Simulation summary

| compound | symmetry | method | mean atomic volume [Å^3/atom] | measured |
|---|---|---|---|---|
| Al3CuNi | R3m | SevenNet-0 (machine-learned potential) | 13.9 | - |
| Ti6CuRhPt4 | I4/mmm | PET-OMAD-S (machine-learned potential) | 14.7 | - |
| Cu3Co3Pt2 | C222 | rev-vdW-DF2 | 12.4 | - |
| Cr9W3Mo | R3m | r²SCAN | 12.9 | - |
| Ba3SrNi2O8 | Amm2 | PET-OMat-S (machine-learned potential) | 15.0 | - |
| tin | Cmcm | r²SCAN | 38.1 | Sn (I41/amd): volume = 27.06 Å³/atom (298 K, diffraction) |
| VRb2F2Br4 | I4/mmm | r²SCAN | 29.6 | - |
| Cd2AgCu3Ge2S4Se4 | C2 | PET-OMat-S (machine-learned potential) | 22.8 | - |